DFT results

crystal  symmetry  case  expt.  method  remark  result
trigonal In₂Mg₂ScBa  P3̄m1, No. 164  -  -  LAK  -  enthalpy of formation -0.35 eV per atom
cubic PtTi₃  Pm3̄n, No. 223  under +3% shear between [001] and [110]  -  PET-OMat-S (machine-learned potential)  -  energy difference ΔE with respect to the unstrained lattice 2.424 meV per atom; shear stress τ 1.656 GPa
trigonal TeP₂O₆F₂  P3̄, No. 147  -  -  SevenNet-l3i5+D3(BJ) (machine-learned potential)  without LO-TO splitting  highest-frequency Γ mode without LO–TO splitting 999 cm-1
tetragonal Cu₂LuLaO₂Te₂  P4mm, No. 99  -  -  r2SCAN  without LO-TO splitting  highest-frequency Γ mode without LO–TO splitting 454 cm-1
monoclinic BiRuSe  P2₁/c, No. 14  -  -  r2SCAN  -  theoretical E_gap 0.51 eV
hexagonal AuCuBa₂  P6₃/mmc, No. 194  -  -  optB88-vdW  -  DOS within ~0.4 eV of EF 0.627 states/eV per atom; frequency of the highest optical mode at Γ in the computed cell 143.1 cm-1; mixing enthalpy with respect to P63/mmc BaCu and P63/mmc BaAu -41.60 meV per atom
rhombohedral BiRbSe₂  R3̄m, No. 166  -  -  LDA (VWN)  doubtful  hole conductivity effective mass (directional harmonic mean) 0.761 m₀
Ta3In  P4/mmm  +1.6% uniaxial strain along [001]  -  PET-OMAD-S (machine-learned potential)  -  energy difference ΔE with respect to the unstrained lattice 2.001 meV per atom; uniaxial normal stress (compression negative) 2.112 GPa
monoclinic strontium yttrium niobate  C2/m, No. 12  -  -  HSE06  -  density ρ 5.355 g/cm³; nearest-neighbor distance averaged over all atoms 2.114 Å; a-axis length 10.03 Å; b lattice parameter 5.838 Å; lattice parameter c 5.860 Å; interaxial angle β in the conventional cell 125.0 deg
CaPdBi  F-43m  -  -  HSE06  -  DOS within ~0.2 eV of EF 0.548 states/eV per atom; average Fermi velocity 6.269 10⁵ m/s
GeSi4C5  R3m  on the lattice of SnSi4C5  -  HISS  -  theoretical minimum direct band gap 4.251 eV
orthorhombic Al₂InNP₂  Imm2, No. 44  pressure: 4 GPa  -  r2SCAN  -  a-axis length 3.722 Å; b lattice parameter 10.94 Å; lattice parameter c 5.191 Å; density ρ 3.844 g/cm³; nearest-neighbor distance averaged over all atoms 2.075 Å; distance from indium to the closest atom in its first coordination shell 2.229 Å
tetragonal Sn₄RhRu  I422, No. 97  -  -  r2SCAN  -  average volume per atom 19.6 Å3/atom
trigonal PdV₂SrO₈  P3̄, No. 147  -  -  SOGGA11  -  average high-frequency dielectric constant 5.380; long-wavelength refractive index n∞ averaged over polarisation directions 2.320; extraordinary minus ordinary refractive index -0.288
orthorhombic strontium aluminate  Pnma, No. 62  pressure: 10 GPa  SrAl2O4 (P21) at ambient pressure: volume 13.71 Å³/atom (diffraction)  SevenNet-0 (machine-learned potential)  -  average volume per atom 9.9 Å3/atom
trigonal Sn₃TiS₃Se₅  P3m1, No. 156  uniaxial [11̄00] strain of +1.6%  -  rVV10  -  a-axis length 3.830 Å; lattice parameter c 23.81 Å; density ρ 4.960 g/cm³; nearest-neighbor distance averaged over all atoms 2.641 Å; distance from sulfur to the closest atom in its first coordination shell 2.433 Å; maximum first-shell bond length around sulfur 2.678 Å